First-principles data

HSEsol run on K2ZnSb2Te5 [P21/m] finished: atomic volume = 33.7 Å3/atom
r²SCAN+U+rVV10 run on MoW2O7 [Cmmm, No. 65] finished: maximum local magnetic moment = 1.21 μ_B, Js = 0.37 T, magnitude of the spin polarisation of the Fermi-level density of states = 100 %, energetic preference for ferromagnetism over the lowest-lying alternative ordering = 11 meV per magnetic atom
r²SCAN+rVV10 run on ScCoNi3As4 [Pm] finished: ρ_calc = 7.16 g/cm³, E_hull (compound itself excluded from the hull) = 90 meV per atom, cohesive energy of the solid = 4.52 eV per atom, DOS at EF = 0.53 per eV per atom
r²SCAN+rVV10 run on In3CuTe5 [C2, No. 5] finished: magnetization M = 0.00 μ_B/atom
DFT-r2SCAN run on PdFe4 [I4/mmm, No. 139] finished: shear modulus = 64 GPa, elastic modulus = 172 GPa
DFT-r2SCAN run on CuCr4VS8 [R3m] finished: magnetization M = 1.00 μ_B/atom
DFT-r2SCAN run on AlGa3O3 [C2/m, No. 12] finished: atomic volume = 12.8 Å3/atom
DFT-r2SCAN run on YCu2Si [Cmcm] finished: magnetization M = 0.00 μ_B/atom
DFT-r2SCAN run on Ti2HfC2 [R-3m, No. 166] finished: formation enthalpy = -0.84 eV per atom
DFT-r2SCAN run on Ga3Fe2Mn4 [P-3m1, No. 164] finished: atomic volume = 13.6 Å3/atom
DFT-r2SCAN run on TiCoH3 [Cmcm] (remark: the crystal is unstable) finished: decomposition energy per H2 released = -0.20 eV per molecule
DFT-r2SCAN run on hexagonal CsMgCl3 [P63/mmc] finished: shear modulus = 8 GPa, elastic modulus = 21 GPa
DFT-r2SCAN run on K2CoN [I4/mcm] finished: formation enthalpy = -0.03 eV per atom
derived from diffusion Monte Carlo on cohesion (with LDA's fixed nodes) and from the RPA on formation and cohesion (on r²SCAN's orbitals) run on B2As [C2/m] finished: RPA underbinding in the cohesive energy = 0.33 eV per atom
DFT-r2SCAN run on Y2MoN3 [Pnma] finished: atomic volume = 12.8 Å3/atom
DFT-r2SCAN run on Al12V3Hf [P42/mnm, No. 136] finished: shear modulus = 104.6 GPa, elastic modulus = 245 GPa
PBEsol+DMFT at 600 K with a fixed double counting, paramagnetic run on GaPd2Co2As [Amm2, No. 38], double counting: fixed, bands: pbesol, kelvin: 600 finished: band gap of the paramagnetic state from DMFT = 0.0 eV, DMFT mass renormalization = 2.35, DMFT electronic specific heat coefficient per formula unit = 48.7 mJ/(mol K²), largest long-lived local moment of the paramagnet along a single axis from dynamical mean-field theory = 0.78 μ_B, largest instantaneous local magnetic moment along one axis from DMFT = 1.56 μ_B
r²SCAN+U run on Fe3BO6 [Pnma] finished: atomic volume = 9.6 Å3/atom [experiment: volume 9.57 Å³/atom (diffraction)]
r²SCAN+U run on Cr2NiGeO6 [Pnma, No. 62] finished: compression modulus = 158 GPa
LAK run on ZnMg3Sr2P4 [P-3m1, No. 164] finished: atomic volume = 22.8 Å3/atom
DFT-r2SCAN run on Mg2SrO3 [Cmcm, No. 63] finished: atomic volume = 12.7 Å3/atom
r²SCAN+rVV10 run on Cu2AgAsS4 [Pmn21, No. 31] finished: formation enthalpy = -0.24 eV per atom
DFT-r2SCAN run on Rh2Fe4ThY2Ge2Si4 [I4/mmm, No. 139] finished: maximum local magnetic moment = 2.73 μ_B, Js = 0.49 T, magnitude of the spin polarisation of the Fermi-level density of states = 5 %, energetic preference for ferromagnetism over the lowest-lying alternative ordering = 5.2 meV per magnetic atom
r²SCAN+rVV10 run on ScTeI7 [P-1, No. 2] finished: ρ_calc = 4.89 g/cm³, E_hull (compound itself excluded from the hull) = 7 meV per atom, cohesive energy of the solid = 2.58 eV per atom